First-principles data

[GGA-PBE] cubic BaZrO3 (Pm-3m), -1.5% biaxial strain in the (001) plane: volume = 14.9 A^3/atom; vs expt.: unstrained BaZrO3 (Pm-3m): volume = 14.73 Å³/atom (diffraction)
[rev-vdW-DF2] h-BN (P63/mmc): volume = 9.0 A^3/atom; vs expt.: volume = 9.04 Å³/atom (diffraction)
[GGA-PBE] Hf4Ni7Ge6 (Im-3m): volume = 14.5 A^3/atom
[optB88-vdW] rhombohedral graphite (C) (R-3m, rhombohedral), R-3m (form 1) before relaxation: volume = 8.7 A^3/atom; vs expt.: volume = 8.74 Å³/atom (diffraction)
[revPBE] Pb2MgS2Se (P3m1): volume = 25.4 A^3/atom
[r²SCAN] D022 TiAl3: volume = 15.6 A^3/atom
[GGA-PBE] PtPdGeSi (P21/m, monoclinic): volume = 16.0 A^3/atom
[optB86b-vdW] ordered Sn1.5Ge3.5C (Cm, monoclinic): volume = 22.0 A^3/atom
[PET-OMat-S (machine-learned potential)] Cu2KSe2 (I4/mmm, tetragonal): volume = 21.9 A^3/atom; vs expt.: Cu2KSe2 (Fmmm): volume = 21.91 Å³/atom (diffraction)
[GGA-PBEsol] B20 CoSi (P213, cubic), under biaxial strain of -3% in the (001) plane: volume = 10.2 A^3/atom
[PBE+D3(BJ)] HfSnS2Se2 (P3m1, trigonal), under biaxial strain of +3% in the (0001) plane: volume = 24.5 A^3/atom
[SevenNet-0 (machine-learned potential)] ordered Ge1.5Si1.5N4 (C2, monoclinic), under biaxial strain of -0.8% in the (001) plane: volume = 10.5 A^3/atom
[SevenNet-0 (machine-learned potential)] Zr4RuPt3Si4 (Pm, monoclinic), ε_[010] = +3%, uniaxial: volume = 16.7 A^3/atom
[rev-vdW-DF2] PbSn5O6 (P4mm, tetragonal), under biaxial strain of -1.5% in the (001) plane: volume = 18.1 A^3/atom
[GGA-PBEsol] Pd3Ir3GeSi2 (P-6, hexagonal): volume = 14.3 A^3/atom
[Stillinger-Weber (force field)] 6H-ZnS (P63mc), -4.5% uniaxial strain along [0001]: volume = 19.6 A^3/atom; vs expt.: unstrained ZnS (10-layer polytype, P63mc): volume = 19.76 Å³/atom (diffraction)